Ir3CuZn4 (space group I4/mmm), (100) surface, 8.4 Å film / SG4 / work function: 4.7 eV
Fr5Br2I3 (space group C2/m), (110) surface, 20.3 Å film / HSE12 / calculated band gap: 4.5 eV
AuBiAs (space group P213), (001) face, 9.8 Å slab / r2SCAN+rVV10 / density of states within about 0.2 eV of the Fermi level: 0.302 states/eV per atom
In2Ga5P2As5 (space group Imm2), neutral As vacancy (site 3 of 5), 28-atom cell, from the pure elements / MACE-MPA-0 (machine-learned potential) / defect formation energy: 2.3 eV
Ta2Au (space group P-1) / rMS-RPBEl / density of states within about 0.4 eV of the Fermi level: 0.778 states/eV per atom
MgC2 (space group P42/mnm), Mo substituting for Mg, 1 in 16 / DD-r2SCANH (remark: doubtful) / calculated widest gap near the Fermi level: 2.580 eV
Ir3Pt (space group P4/mmm) / HSE06 (remark: doubtful: it includes the strain energy of another functional's geometry) / energy of formation: 0.1 eV per atom
Mg3Y3AuCu2 (space group P-62m), (10-10) surface, 6.4 Å film / rev-vdW-DF2 / work function: 3.1 eV
cubic BAs (space group F-43m), Cl substituting for As, 1 in 27 / M08-HX (remark: doubtful) / calculated widest gap near the Fermi level: 1.491 eV / calculated gap between filled and empty levels: 1.491 eV [experiment: undoped BAs (zincblende, F-43m): band gap 1.83 eV (single crystal, UV-Vis transmission)]
SnO2 (space group Fd-3m), (001) surface, 8.9 Å film / HSE06@PBE / calculated band gap: 2.7 eV [experiment: bulk SnO2 (P42/mnm): band gap 3.64 eV]
Y3IrPd2Al3 (space group P-62m), (10-10) face, 18.1 Å slab / r2SCAN / work function: 3.0 eV
IrNi5Zn6 (space group Cmmm), (010) surface, 12.2 Å film / r2SCAN / mean distance to the nearest neighbour: 2.454 Å / distance between the film's outermost nuclei: 10.53 Å / shortest distance between two atoms: 2.414 Å
ScCu2Al3 (space group P6/mmm) / r2SCAN+SOC / calculated band gap: 0.0 eV
InGaAlSb3 (space group Pm), Cd_{Al} (site 2 of 2), 1 out of 4 / r2SCAN / lattice constant a: 7.705 Å / lattice constant b: 4.450 Å / lattice constant c: 11.00 Å / mean distance from the doped site to its 4 nearest neighbours: 2.783 Å / change in volume per atom: 0.966 %
NbS (space group P-3m1), B_{S}, 1 out of 18 / HSE06 (remark: doubtful) / substitution energy: 1.1 eV
NaBS2 (space group R-3c), O substituting for S (2-fold site), 1 in 24 / LDA (remark: doubtful: it includes the strain energy of another functional's geometry) / substitution energy: -3.1 eV
Ag2Al (space group P21/m) / PET-OMat-S (machine-learned potential) / energy of formation: -0.1 eV per atom
Hf (space group Im-3m) / PET-OMat-S (machine-learned potential) / volume: 22 Å³ per atom [experiment: Hf (P63/mmc): volume 22.38 Å³/atom (diffraction)]
BaPdSi3 (space group I4mm), Sb_{Si} (5-fold site), 1 out of 15 / r2SCAN+SOC / density of states within about 0.4 eV of the Fermi level: 0.320 states/eV per atom
BaSnBi2, (001)-oriented slab, ca. 9 Å thick, in the ordered crystal's own setting, outermost Bi sites occupied by Sb / rev-vdW-DF2 / density of states within about 0.2 eV of the Fermi level: 0.630 states/eV per atom
PdP2S6 (space group C2), sheet, 2 layers / v2-sregTM / ionization potential: 6.3 eV
Mg3Ir2Cu (space group Cmmm), (100) surface, 8.6 Å film / HSE06 / work function: 3.7 eV
GeSi3C3Sn (space group Pm) / HSE06 / density of states within about 0.4 eV of the Fermi level: 0.037 states/eV per atom
Ba4Au3 (space group C2/m) / HSE06 / energy of formation: -0.6 eV per atom